Computed values

Q: What does SG4 give for cubic BiMg₆NSb (F4̄3m, cubic) (under biaxial strain of +1% in the (001) plane)?
A: The atomic volume is 19.8 A^3/atom.

Task: estimate the r²SCAN result for tetragonal Ba₂Ca₂Sb₂Se (I4/mmm, tetragonal).
Answer: atomic volume 37.4 A^3/atom

Task: estimate the r²SCAN result for trigonal Mo₂Ru₃ (P3m1, trigonal) (-0.75% strain applied along the [0001] axis).
Answer: D(E) averaged from about 0.2 eV below to about 0.2 eV above E_F 0.881 states/eV per atom, E_strain 1.232 meV per atom and σ (uniaxial, tension positive) -3.477 GPa

Q: What does PET-OMat-S (machine-learned potential) give for orthorhombic ordered Ba₀.₅Sr₀.₅MgIn₃ (C222, orthorhombic)?
A: The atomic volume is 29.6 A^3/atom.

Task: estimate the GW (G₀W₀@HSE06) result for tetragonal LiMoNaO₄ (I4̄, tetragonal).
Answer: theoretical smallest valence-to-conduction band gap at the same k-point 8.178 eV

Task: estimate the PBEsol result for Al7P4Sb3 (R3) (remark: without LO-TO splitting).
Answer: highest-frequency Γ mode without LO–TO splitting 416 cm^-1

Q: What does HSE06 give for orthorhombic Al₂Co₆Fe₃In (Immm, orthorhombic) (uniaxially strained by -2.25% along [100], zero transverse strain)?
A: The D(E) averaged from about 0.4 eV below to about 0.4 eV above E_F is 0.302 states/eV per atom, the spin polarization P close to the Fermi level is -19.56 % and the largest atomic spin magnetic moment is 3.195 μB.

Q: What does r²SCAN give for beta-zinc pyrovanadate (C2/m, monoclinic) (under biaxial strain of -4.5% in the (001) plane)?
A: The atomic volume is 11.6 A^3/atom.
Experimentally, unstrained Zn2V2O7 (C2/m) has a volume of 12.71 Å³/atom (diffraction).

Q: What does HISS give for orthorhombic Ag₂Co₃Rh (Amm2, orthorhombic)?
A: The D(E) averaged from about 0.2 eV below to about 0.2 eV above E_F is 0.287 states/eV per atom, the spin polarization P close to the Fermi level is -4.53 % and the largest atomic spin magnetic moment is 2.392 μB.

Q: What does PBEsol give for monoclinic ordered In₀.₁Ga₀.₁Al₀.₈As₀.₄P₀.₆ (Pm, monoclinic) (under biaxial strain of +0.75% in the (001) plane) (remark: doubtful)?
A: The conduction-band effective mass is 0.34 m_e.

Task: estimate the BLYP result for monoclinic BrCa₂N₂ (C2/c, monoclinic) (lattice fixed to that of Ca₂N₂I).
Answer: theoretical energy band gap 0.00 eV

Task: estimate the r2SCAN+SOC result for cubic FNSiSnSr₆ (F4̄3m, cubic).
Answer: atomic volume 27.5 A^3/atom

Q: What does PET-OMat-S (machine-learned potential) give for WS3 (Pm-3m) (+1% uniaxial strain along [111])?
A: The E_strain is 0.448 meV per atom and the σ (uniaxial, tension positive) is 0.584 GPa.

Task: estimate the vdW-DF3-opt2 result for wurtzite indium antimonide (+2.25% [112̄0]/[0001] shear strain).
Answer: E_strain 0.825 meV per atom and σ_shear 0.329 GPa

Task: estimate the HLE17 result for chalcopyrite CdGeP2 (I-42d) (+1.6% biaxial strain in the (110) plane).
Answer: lowest photon energy hν with α ≥ 10 μm⁻¹ 2.001 eV, 589 nm reflectivity 38.25 %, optical constant n at 589 nm 4.092, Im(ñ) at 589 nm 0.762, optical constant n at 193 nm 1.592 and Im(ñ) at 193 nm 2.265
As measured, unstrained CdGeP2 (chalcopyrite, I-42d) has a refractive index of 3.15 (at 10600 nm).

Q: What does MGGAC give for cherepanovite (rhodium monoarsenide) (+1.6% strain applied along the [001] axis)?
A: The theoretical energy band gap is 0.00 eV.
In experiments on unstrained RhAs (B31, Pnma), the band gap is 0 eV (a metal, no gap).

Q: What does rMGGAC give for trigonal BiGa₆P₂Sb₃ (P3m1, trigonal)?
A: The 589 nm reflectivity is 33.23 %, the optical constant n at 589 nm is 3.703, the Im(ñ) at 589 nm is 0.254, the optical constant n at 193 nm is 1.193 and the Im(ñ) at 193 nm is 2.584.

Q: What does vdW-DF2 give for tetragonal ordered Mg₀.₅Cd₀.₅O (P4/mmm, tetragonal)?
A: The heat of formation is -2.01 eV/atom.

Task: estimate the r2SCAN+rVV10 result for trigonal GeHgSe (P3m1, trigonal).
Answer: heat of formation -0.08 eV/atom

Q: What does r²SCAN give for NiAs-type TiTe (P63/mmc) (at 1.5 GPa)?
A: The lattice constant a is 3.677 Å, the lattice parameter c is 7.168 Å, the theoretical density is 6.942 g/cm³, the average nearest-neighbor distance is 2.778 Å, the shortest center-to-vertex distance in the Ti coordination polyhedron is 2.778 Å and the distance from Ti to its farthest first-shell neighbor is 2.778 Å.
When TiTe (NiAs type (B8), P63/mmc) at ambient pressure is measured, a = 3.83, c = 6.39 Å.

Task: estimate the HSE06 result for cubic LaMg₅ (F4̄3m, cubic).
Answer: atomic volume 26.3 A^3/atom

Q: What does PET-OMat-S (machine-learned potential) give for tetragonal NNbZr (P4/nmm, tetragonal)?
A: The heat of formation is -1.17 eV/atom.

Task: estimate the HSE06+BSE result for triclinic ordered YAl₀.₇₅Ga₀.₂₅O₃ (P1̄, triclinic).
Answer: refractive index at 589 nm including excitonic effects 2.041

Task: estimate the HSE06 result for orthorhombic BiCa₂CdP (Cmc2₁, orthorhombic) (-2.25% strain applied along the [100] axis).
Answer: lattice constant a 4.329 Å, unit cell dimension b 17.70 Å, lattice parameter c 7.032 Å, theoretical density 5.333 g/cm³, average nearest-neighbor distance 2.854 Å and shortest center-to-vertex distance in the Cd coordination polyhedron 2.676 Å

Q: What does r²SCAN give for orthorhombic Cd₃F₂Sn (Cmcm, orthorhombic) (under 1 GPa)?
A: The 589 nm reflectivity is 56.99 %, the optical constant n at 589 nm is 1.821, the Im(ñ) at 589 nm is 2.996, the optical constant n at 193 nm is 0.728 and the Im(ñ) at 193 nm is 1.332.

Q: What does PBEsol give for orthorhombic ordered ZnS₀.₂₅Se₀.₅Te₀.₂₅ (Pmm2, orthorhombic)?
A: The bulk modulus B_0 is 63 GPa.

Task: estimate the PBEsol result for C11b AlCr₂ (I4/mmm, tetragonal) (under 2 GPa).
Answer: D(E) averaged from about 0.2 eV below to about 0.2 eV above E_F 0.851 states/eV per atom and mean Fermi velocity ⟨v_F⟩ 2.747 10⁵ m/s

Q: What does r2SCAN+rVV10 give for monoclinic Nb₄PtRu₅ (C2/m, monoclinic)?
A: The heat of formation is -0.35 eV/atom.

Q: What does vdW-DF2 give for triclinic Ge₂MgO₅ (P1̄, triclinic) (remark: doubtful: it includes the strain energy of another functional's geometry)?
A: The heat of formation is -1.95 eV/atom.

Task: estimate the r²SCAN result for monoclinic ordered ZnSe₀.₂₅Te₀.₅S₀.₂₅ (Cm, monoclinic) (uniaxially strained by +1.6% along [001], zero transverse strain).
Answer: conduction-band effective mass 0.15 m_e

Task: estimate the PBEsol result for rhombohedral PbTiO₃ (lead titanate) (R3m, rhombohedral) (lattice fixed to that of PbHfO₃).
Answer: average nearest-neighbor distance 1.972 Å and average nearest-neighbor distance at the 6-coordinate Ti site 2.086 Å

Q: What does PBEsol give for trigonal AgIr₂Rh₃ (P3m1, trigonal)?
A: The theoretical density is 15.59 g/cm³, the average nearest-neighbor distance is 2.661 Å, the lattice constant a is 2.715 Å, the lattice parameter c is 13.37 Å and the average nearest-neighbor distance at the 12-coordinate Rh site is 2.703 Å.